KYF4 (space group R-3m) by PBE → G_Hill 26.42 GPa, E_VRH 67.20 GPa, c11 97.43 GPa, c12 44.70 GPa, c13 25.27 GPa
CdSiO3 (space group C2/m) by PBE+D3(BJ) → electron effective mass 0.34 m0
Cd1 Mg4 S5 (space group R3m, rhombohedral) by revPBE → electron effective mass 0.26 m0
Co3 Fe3 Ni2 (space group Pmmm, orthorhombic), P = 2 GPa by MEAM (force field) → mean atomic volume 11.2 Å3/atom
O2 Sn1 (space group P4₂/nmc, tetragonal) by PET-OMat-S+D3(BJ) (machine-learned potential) → mean atomic volume 11.7 Å3/atom; vs measured: O2 Sn1 (P42/mnm): volume 11.91 Å³/atom (diffraction)
Ni8Ge3Si5 (space group Cm) by PET-OMat-S (machine-learned potential) → G_Hill 57.47 GPa, E_VRH 153.1 GPa
In2Cu (space group P4/mmm), at 20 GPa by PBEsol → mean atomic volume 17.2 Å3/atom
wurtzite AlAs (space group P63mc) by PBEsol (remark: without LO-TO splitting) → top zone-centre optical mode 357 1/cm; vs measured: AlAs (zinc blende, F-43m): highest zone-centre phonon 363 cm⁻¹ (Raman)
B2 RuAl (space group Pm-3m) by SCAN (remark: without LO-TO splitting) → top zone-centre optical mode 338 1/cm
Ru9Pt (space group P-6m2), at 4.5 GPa by GFN1-xTB (tight binding) → mean atomic volume 14.2 Å3/atom
KBiZr2O6 (space group I-42m) by r2SCAN+rVV10 → electron effective mass 0.48 m0
Hf1 O8 Si1 Zr2 (space group Pmm2, orthorhombic) by PBE → calculated direct gap E_g,dir 1.733 eV
YLuAl2O6 (space group P-3m1), at 10 GPa by PBEsol → mean atomic volume 10.8 Å3/atom
Ag1 Al1 Au5 Sn1 (space group R3m, rhombohedral) by PET-OMat-S (machine-learned potential) (remark: without LO-TO splitting) → top zone-centre optical mode 184 1/cm
alpha-rhombohedral B, -2.4% (10-10) biaxial strain by WC → calculated band gap 1.28 eV; vs measured: unstrained B (phase not stated): band gap 1.55 eV (298 K)
Na1 Sb1 (space group P4/mmm, tetragonal) by PBEsol → density 4.762 g/cc, mean NN distance 3.240 Å, unit-cell parameter a 3.240 Å, cell length c 4.810 Å, mean distance d_avg of the 12 nearest atoms from the Sb site 3.294 Å; vs measured: Na1 Sb1 (P21/c): density 4.03 g/cm³ (X-ray)
Ag1 Au1 In8 (space group C222, orthorhombic) by PBEsol → lowest zone-center optical phonon frequency (negative if imaginary) 27.15 1/cm
Ge7 Hf6 Sn1 (space group C2/m, monoclinic) by PET-OMat-S (machine-learned potential) (remark: doubtful: it relaxed to a cell whose proportions differ from the given one's by over 8%; without LO-TO splitting) → top zone-centre optical mode 207 1/cm
C1 Ge3 (space group P3m1, trigonal) by LDA → mean density of states in a window of roughly ±0.2 eV centred on E_F 0.156 states/eV per atom, mean Fermi speed 4.579 10⁵ m/s, G_Hill 61.02 GPa, E_VRH 153.0 GPa, c11 168.9 GPa, c12 64.35 GPa
C6 Ta5 Ti1 (space group C2/m, monoclinic) by PBEsol → formation energy per atom -0.74 eV per atom
Mg5 O8 Zn3 (space group R3m, rhombohedral), -1.5% (0001) biaxial strain by PET-OMAD-S+D3(BJ) (machine-learned potential) → mean atomic volume 9.1 Å3/atom
rock salt CsF by r2SCAN → incompressibility 26 GPa; vs measured: bulk modulus 25 GPa
Nb1 O4 Ta1 (space group Cmmm, orthorhombic) by PBE → density 7.789 g/cc, mean NN distance 2.031 Å, unit-cell parameter a 7.029 Å, length of lattice vector b 7.036 Å, cell length c 2.913 Å, mean distance d_avg of the 6 nearest atoms from the Ta site 2.049 Å
SiC3O8 (space group C2) by r2SCAN (remark: doubtful: it includes the strain energy of another functional's geometry) → formation energy per atom -1.41 eV per atom
Cd5S3Se2 (space group R3m) by r2SCAN → calculated direct gap E_g,dir 1.077 eV
alpha-Ti (space group P63/mmc) by optB88-vdW → mean atomic volume 17.0 Å3/atom; vs measured: volume 17.66 Å³/atom (diffraction)
Li2ZnCoF7 (space group Imma) by PBE+U → formation energy per atom -2.61 eV per atom
Al4 P2 Se1 Te1 (space group Fmm2, orthorhombic) by PBE → calculated band gap 0.00 eV
HfTiN2 (space group Pmmn) by PET-OMAD-S (machine-learned potential) → mean atomic volume 10.4 Å3/atom
Mo1 Se4 W1, two-dimensional structure by PBEsol → VBM depth below vacuum 5.25 eV
Ca1 S3 (space group Pmm2, orthorhombic), P = 1 GPa by PBE (remark: doubtful) → mean density of states in a window of roughly ±0.2 eV centred on E_F 0.164 states/eV per atom
Cu1 Fe11 O17 (space group Cm, monoclinic) by PBE+U → formation energy per atom -1.57 eV per atom